First-principles data

| Formula | Symmetry | System | measured | Theory | Remark | Result |
|---|---|---|---|---|---|---|
| KLaTi₂O₆ | P4/mmm | [100], [001] shear strain component = +3.6% | - | DFT (PBEsol) | - | energy relative to the unstrained cell 4.754 meV/atom; shear stress 3.591 GPa |
| ZnO | P4/nmm | - | - | PBE+D3(BJ) | doubtful | density of states within about 0.2 eV of the Fermi level 0.051 states/eV per atom |
| TiO2 | P42/nmc | at 4 GPa | TiO2 (P42/mnm) at ambient pressure: volume = 10.39 Å³/atom (300 K, diffraction) | PET-MAD-S 1.6 (machine-learned potential) | - | volume 9.6 Å³/atom |
| MgSb₂VO₆ | R3 | - | - | PBE+U | - | lattice constant a 5.653 Å; lattice constant c 14.45 Å |
| ordered Cd₀.₇₅Zn₀.₂₅S₀.₇₅Se₀.₂₅ | Ima2 | - | - | PET-OMat-S (machine-learned potential) | - | energy of formation -0.66 eV/atom |
| Rb₄K₂Ni₂O₅ | P4₂/mnm | - | - | DFT (r2SCAN) | - | largest spin moment on one atom 1.370 μB |
| ordered Cd₀.₅Hg₀.₅Cl₂ | P-4m2 | - | - | PBEsol+D3(BJ) | doubtful: it includes the strain energy of another functional's geometry | energy of formation -0.90 eV/atom |
| K2ReI6 | Fm-3m | - | K2ReI6 (Pc): volume = 38.75 Å³/atom (295 K, diffraction) | DFT (r2SCAN) | not the ground state | volume 40.9 Å³/atom |
| Cd6S2SeTe3 | Cm | - | - | HSE06@PBE | - | calculated smallest direct gap 1.354 eV |
| Mn₃TlTe₃ | P6₃/m | - | - | hybrid DFT (HSE06) | - | net moment 0.53 μB/atom |
| BiAsO4 | I41/a | - | BiAsO4 (phase not stated): formation enthalpy = -795.21 kJ/mol (298.15 K) | DFT (r2SCAN) | doubtful: it includes the strain energy of another functional's geometry | energy of formation -1.48 eV/atom |
| Pt₂O | P-3m1 | - | - | MACE-MPA-0 (machine-learned potential) | doubtful: it relaxed to a cell whose proportions differ from the given one's by over 8% | volume 13.5 Å³/atom |
| HfGe₄SiN₈ | C2/m | - | - | GLLB-SC | - | hole mass (harmonic mean over directions) 0.531 m_e |
| Ge₂Sb₂Te₅ | P1 | P1-ordered, unlike-pair fraction 44% | Ge2Sb2Te5 (layered tetradymite-like, P-3m1): formation enthalpy = -96.16 kJ/mol (298 K, silver-saturated, extrapolated from 455-505 K, EMF of galvanic cells) | DFT (r2SCAN) | doubtful: it includes the strain energy of another functional's geometry | energy of formation -0.05 eV/atom |
| ZrS₂ | P-3m1 | (0001)-plane biaxial strain: -0.75% | - | PET-OMat-S+D3(BJ) (machine-learned potential) | - | energy relative to the unstrained cell 1.129 meV/atom; mean in-plane stress, positive in tension -1.112 GPa |
| ordered KNaSi₀.₂₅Ge₀.₇₅As₂ | C2 | (001)-plane biaxial strain: -3.6% | - | PBEsol+D3 | - | mean electron mass 1.04 m_e |